| crystal | space group | case | experiment | method | remark | result |
|---|---|---|---|---|---|---|
| Ta3VS10 | Pmm2 | - | - | PBE | - | lattice parameter along the a axis 4.618 angstrom; length of lattice vector b 8.857 angstrom; cell length c 7.566 angstrom; volumetric mass density 4.906 g/cm³; average nearest-neighbor distance 2.318 angstrom; shortest center-to-vertex distance in the Ta coordination polyhedron 2.244 angstrom |
| CsYSn2O6 | P4/mmm | - | - | PET-OMat-S (machine-learned potential) | - | volume per atom 14 Å3/atom |
| HfZr2TiO8 | I-42m | -3% biaxial strain in the (110) plane, other dimensions held | - | MACE-MPA-0 (machine-learned potential) | - | softest optical mode frequency at q = 0 (negative if unstable) 81.94 cm⁻¹ |
| GaAlB2Sb4 | #25 | - | - | PBE | doubtful: it includes the strain energy of another functional's geometry | formation enthalpy 0.6 eV per atom |
| Cd2SeTe | R-3m | - | - | LDA | - | volume per atom 24 Å3/atom |
| FePtPd3Ni3 | #115 | - | - | LDA | - | calculated bandgap energy 0.0 eV |
| brucite (MgH2O2) | - | +4.5% shear strain between [0001] and [1-100] | - | PBE+D3(BJ) | - | ΔE vs. the undeformed cell 1.422 meV per atom; σ_shear 1.246 GPa |
| NbW3S8 | #187 | -2% uniaxial strain along [0001] | - | r²SCAN | - | average DOS within approximately ±0.4 eV of the Fermi level 0.181 states/eV per atom |
| RuTe2 | Pa-3 | - | - | PET-OMat-S (machine-learned potential) | - | isotropic shear modulus μ (Hill approximation) 75.41 GPa; Hill-averaged Young's modulus 184.9 GPa; elastic tensor component C11 237.3 GPa; elastic tensor component C12 50.17 GPa; elastic tensor component C44 65.26 GPa; Poisson's ratio from the Hill-averaged bulk and shear moduli 0.226 |
| rock salt rubidium fluoride | #225 | - | - | RPBE+D3 | doubtful | mh* (harmonic average over directions) 4.041 m0 |
| Cd3ZnS4 | #8 | +2.4% uniaxial strain along [100], other dimensions held | - | Stillinger-Weber (force field) | - | ΔE vs. the undeformed cell 4.905 meV per atom; uniaxial stress (tension positive) 2.776 GPa |
| CuGaO2 (copper gallium oxide) | #156 | at 2 GPa | CuGaO2 (R-3m) at ambient pressure: volume 11.32 Å³/atom (diffraction) | SevenNet-l3i5 (machine-learned potential) | - | volume per atom 12 Å3/atom |
| TiS (titanium monosulfide) | #216 | - | TiS (P63/mmc): formation enthalpy -65 kcal/mol (298 K) | PET-OMat-S (machine-learned potential) | - | formation enthalpy -1.0 eV per atom |
| B6N5P | #146 | - | - | PET-OMat-S (machine-learned potential) | - | formation enthalpy -0.8 eV per atom |
| ZrHf2S4Se2 | #156 | -1% biaxial strain in the (0001) plane | - | r²SCAN+rVV10 | - | mh* (harmonic average over directions) 0.323 m0 |
| InN (indium nitride) | - | -2% biaxial strain in the (10-10) plane | unstrained InN (P63mc): volume 15.39 Å³/atom (diffraction) | PBE | - | volume per atom 16 Å3/atom |